Calculated properties

| Compound | Space group | System | Method | Remark | Result | observed |
|---|---|---|---|---|---|---|
| Sn2OI2 | C2/m | (11-2) surface | HSE06, with the vacuum from r2SCAN+rVV10 | - | electron affinity by HSE06 at the most stable face 3.29 eV | - |
| Zr24RuW7N48 | Cm | - | DFT-r2SCAN | - | net magnetic moment 0.00 μB/atom | - |
| GaCl₃(20-1) surface | C2/m, monoclinic | against: GaAs | band alignment (HSE06, as a correction to r2SCAN+rVV10) | about 0.4 eV more on a face of like energy | barrier for electrons from GaAs by HSE06 at the most stable face 0.31 eV; limiting barrier from GaAs by HSE06 0.31 eV | - |
| Tl₂TeO₃ | P-3, trigonal | - | DFT-r2SCAN | - | net magnetic moment 0.00 μB/atom | - |
| Ni₂RuWRe₂O₁₂ | Cmmm, orthorhombic | - | DFT-r2SCAN | - | calculated band gap 0.00 eV | - |
| Zr₃Si(001) surface | P4₂/n, tetragonal | - | DFT-r2SCAN | - | surface energy 1.84 J/m2 | - |
| L12 TiCo₃ | - | - | DFT-r2SCAN | - | calculated band gap 0.00 eV | - |
| CuAu₂TaTe₄ | P-42m, tetragonal | H interstitial (Hᵢ) | the study of a defect in HSE06 (with r2SCAN+rVV10's lattice and size correction) | - | formation energy of interstitial H⁺ at the valence-band top, from H2 gas, by HSE06 1.75 eV | - |
| half-Heusler HfIrBi | F-43m | - | DFT-r2SCAN | - | bulk modulus 151 GPa | - |
| Hf₅Tl₂B₈ | P-6m2, hexagonal | - | DFT-r2SCAN | - | volume 12.6 Å³/atom | - |
| Ni₃Cd₂Ga₂ | I4/mmm, tetragonal | - | DFT-r2SCAN | - | density 9.15 g/cm³; energy above competing phases 43 meV/atom; cohesive energy 3.33 eV/atom; states at Fermi level 0.40 per eV per atom | - |
| Ag₂HgGeS₄ | I-42m, tetragonal | - | DFT-HSE06 | - | calculated least direct gap 1.22 eV; calculated band gap with spin-orbit coupling 1.21 eV | - |
| Sn4O7(NO3)2 | P21 | (100) surface | r2SCAN+rVV10 | - | semilocal ionisation energy 8.25 eV; semilocal electron affinity 6.51 eV | - |
| InSiO₂(AsO₄) | C2, monoclinic | (100) surface | DFT-r2SCAN | - | ionization energy 8.44 eV | - |
| Ba₅(BO₃)₃Br | Pnma, orthorhombic | - | r2SCAN+rVV10 | - | density 5.21 g/cm³; energy above competing phases 25 meV/atom; cohesive energy 6.20 eV/atom | - |
| NaLi₂As | Fm-3m, cubic | - | r2SCAN+rVV10 | - | bulk modulus 38 GPa | - |
| Be₁₁NiSe₁₂ | Fdd2, orthorhombic | - | HSEsol | - | volume 14.5 Å³/atom | - |
| Cd₈SnSi₃O₁₆ | C222, orthorhombic | - | DFT-HSE06 | - | calculated band gap with spin-orbit coupling 2.75 eV; density 6.12 g/cm³; energy above competing phases 57 meV/atom | - |
| Na₂CaGeO₄ | Pmn2₁, orthorhombic | - | a hybrid's calculation of manganese's light (HSE06 ΔSCF on r2SCAN+U's structure, scaled to measurement) | - | energy of Mn²⁺'s emission 2.3 eV | - |
| 6H-SiC | P6₃mc, hexagonal | - | DFT-r2SCAN | - | shear modulus 203 GPa; Young's modulus 469 GPa | shear modulus = 194 GPa (6H, ceramic, representative of fully dense polycrystal), Young's modulus = 450 GPa (6H, approximate value) |
| Ni₃O₄ | Cmmm, orthorhombic | - | DFT-r2SCAN | - | shear modulus 86 GPa; Young's modulus 220 GPa | - |
| SrZrTiTaN₄ | R3m, rhombohedral | - | DFT-r2SCAN | - | bulk modulus 224 GPa | - |
| Co₃Ir₇ | C2/m, monoclinic | - | DFT-r2SCAN | - | density 18.92 g/cm³; energy above competing phases 41 meV/atom; cohesive energy 6.36 eV/atom; states at Fermi level 1.01 per eV per atom | - |
| Nb₂O₅ | C2, monoclinic | - | DFT-HSE06 | - | calculated band gap 3.22 eV | Nb2O5 (amorphous): band gap = 3.4 eV |